Pt2CoNiAl6 (Pm, No. 6), biaxially strained by +1.5% in the (001) plane by WC -> D(E) averaged from about 0.2 eV below to about 0.2 eV above E_F 0.317 states/eV per atom
MgVN2 (R-3m, No. 166), spin-polarized, FM by r2SCAN meta-GGA (remark: doubtful) -> bulk elastic modulus 221 GPa
NaScW2O8 (P-3m1, No. 164) by DFT-LDA -> m_e* 1.07 m0
In3AlN3P (P3m1) by RPA@r2SCAN -> ΔH_f -0.23 eV per atom
BaCu2O4 (I41/a, No. 88) by r2SCAN meta-GGA -> ΔH_f -1.42 eV per atom
K2In (P6/mmm, No. 191) by r2SCAN meta-GGA -> Θ_D (elastic) 133.9 K
CaAg2 (P6/mmm, No. 191) by PBEsol+D3(BJ) (remark: doubtful: it relaxed to a cell whose proportions differ from the given one's by over 8%) -> ΔH_f -0.22 eV per atom [measured: CaAg2 (Imma): formation enthalpy = -72 kJ/mol, or -0.25 eV per atom (by solution calorimetry)]
ordered Hf0.5ZrTi0.5N (Amm2, No. 38) by WC -> D(E) averaged from about 0.2 eV below to about 0.2 eV above E_F 0.504 states/eV per atom